DFT results

We ran HSE06 hybrid DFT on SiBi4Te7 in No. 164 and found that its calculated largest spacing between adjacent energy levels near the Fermi level is 0.933 eV and its calculated electronic gap between occupied and empty levels is 0.933 eV.
When a neutral K monovacancy (site 1 of 2) in K2NaSbCl6 in No. 146 (periodic cell with 30 atoms) is calculated with TASK, the calculated largest spacing between adjacent energy levels near the Fermi level is 3.660 eV and the calculated electronic gap between occupied and empty levels is 0.451 eV.
When a Cu-for-Zn substitution (site 2 of 2) in BeZn4S5 in No. 119 (site fraction 1/20) is calculated with HSE06 hybrid DFT, the calculated largest spacing between adjacent energy levels near the Fermi level is 2.648 eV, the calculated electronic gap between occupied and empty levels is 0.982 eV, the total spin magnetic moment of the cell is 1 μ_B and the maximum atom-resolved spin moment is 0.526 μ_B.
When a Ba-for-Sr substitution in Sr4As2Te in No. 227 (12.5% Ba substitution) is calculated with HSE06 hybrid DFT, the calculated largest spacing between adjacent energy levels near the Fermi level is 1.850 eV and the calculated electronic gap between occupied and empty levels is 1.850 eV.
We ran HSE06 hybrid DFT on an I-for-Se substitution (site 4 of 4) in Pb7Se4Te3 in No. 8 (site fraction 1/12) and found that its calculated largest spacing between adjacent energy levels near the Fermi level is 0.739 eV and its calculated electronic gap between occupied and empty levels is 0.000 eV.
When GaAl4As3Sb2 in No. 119 is calculated with HSE06 hybrid DFT, the calculated largest spacing between adjacent energy levels near the Fermi level is 1.528 eV and the calculated electronic gap between occupied and empty levels is 1.528 eV.
When a Hf-for-Ti substitution in TiSi2C3 in No. 156 (site fraction 1/9) is calculated with ωB97X, the calculated largest spacing between adjacent energy levels near the Fermi level is 6.203 eV and the calculated electronic gap between occupied and empty levels is 6.203 eV.
We ran HSE06 hybrid DFT on Cd substituting for In in MgZrIrIn in F-43m (1 in 8) (remark: doubtful: the k-mesh, or the interpolation on it, may be too coarse) and found that its calculated largest spacing between adjacent energy levels near the Fermi level is 0.959 eV.
When a neutral native Mn interstitial in Cs2Mn3Se4 in No. 72 (periodic cell with 36 atoms) is calculated with HSE06 hybrid DFT (remark: not the ground state), the calculated largest spacing between adjacent energy levels near the Fermi level is 1.531 eV, the calculated electronic gap between occupied and empty levels is 0.393 eV, the total spin magnetic moment of the cell is 63 μ_B and the maximum atom-resolved spin moment is 4.574 μ_B.
We ran HSE06 hybrid DFT on BeZnTe2 in No. 31 and found that its calculated largest spacing between adjacent energy levels near the Fermi level is 2.622 eV and its calculated electronic gap between occupied and empty levels is 2.622 eV.
When a Be-for-Zn substitution in ZnTe (site fraction 1/16) is calculated with HSE06 hybrid DFT, the calculated largest spacing between adjacent energy levels near the Fermi level is 2.279 eV and the calculated electronic gap between occupied and empty levels is 2.279 eV. In the lab, undoped ZnTe (zincblende, F-43m) shows a band gap of 2.28 eV (300 K).
When a N-for-O substitution (6-fold site) in A-type Y2O3 in No. 164 (site fraction 1/18) is calculated with evGW0@r2SCAN, the calculated largest spacing between adjacent energy levels near the Fermi level is 2.759 eV and the calculated electronic gap between occupied and empty levels is 2.183 eV. Experimentally, undoped Y2O3 (Ia-3) has a band gap of 5.6 eV (approximate).
We ran DD-RSH-CAM on Ba2HoTaO6 in No. 87 (remark: doubtful) and found that its calculated largest spacing between adjacent energy levels near the Fermi level is 6.106 eV.
We ran AM05 on β-Sr2SiO4 in P21/c and found that its calculated largest spacing between adjacent energy levels near the Fermi level is 4.650 eV and its calculated electronic gap between occupied and empty levels is 4.650 eV.
When AuCr4GaS8 in F-43m is calculated with HSE12 (remark: not the ground state), the calculated largest spacing between adjacent energy levels near the Fermi level is 1.098 eV, the calculated electronic gap between occupied and empty levels is 1.098 eV and the maximum atom-resolved spin moment is 2.992 μ_B.
We ran PBEsol0+SOC on a S-for-O substitution (next to 1 Cu and 2 Ta) in CuTaO3 in No. 12 (4.17% S substitution) and found that its calculated largest spacing between adjacent energy levels near the Fermi level is 3.342 eV and its calculated electronic gap between occupied and empty levels is 3.342 eV. Measurements on undoped CuTaO3 (R-3c) find a band gap of 2.23 eV (powder, diffuse reflectance).